First-principles data

Compound	Symmetry	System	observed	Theory	Remark	Calculated bandgap [eV]
MgZn3Se4	P3m1	-	-	GW (G0W0 from r2SCAN)	-	2.86
PdAu	R-3m	-	-	r2SCAN+rVV10	-	0.00
Ni2Si	P-62m	-	Ni2Si (Pnma): band gap = 0 eV (metallic, no gap)	HSE06	-	0.00
I-Cu2WS4	-	-	optical gap = 2.1 eV (roughly, at an unstated temperature, by diffuse reflectance, on a powder)	HSE06	-	2.34
Cu2CdSnTe4	I-42m	-	-	r2SCANh	-	0.71
B2PAs	I-42d	uniaxially strained by -4.5% along [110], zero transverse strain	-	HISS	-	1.78
Nb4VRu	P4/mmm	-	-	LDA	-	0.00
K5ClI4	Immm	-	-	SCAN+rVV10	-	4.33
MoRh5	P-62m	lattice parameters set to MoPd5 values	-	LDA	-	0.00
Cs2KInBr4	P2/m	at 6 gigapascals	-	rSCAN	-	2.61
MgSiPAs	I212121	-	-	optB88-vdW	-	1.33
Sc2InTe	R3m	-	-	HSE06	-	0.00
tetragonal chalcocite (Cu2S)	-	-	Cu2S (chalcocite, orthorhombic): band gap = 1.2 eV (direct)	PBEsol	-	0.61
primitive mixed CuAu Cu2ZnSnSe4	-	-	Cu2ZnSnSe4 (kesterite, I-4): band gap = 1.05 eV (300 K, direct)	r2SCAN	-	0.00
Cd2Mg3SSe4	R3m	-	-	HSE06	-	2.35
Sr3GeO	Imma	-	-	LDA	doubtful: the gap is so narrow that the bands may be crossed or inverted	0.06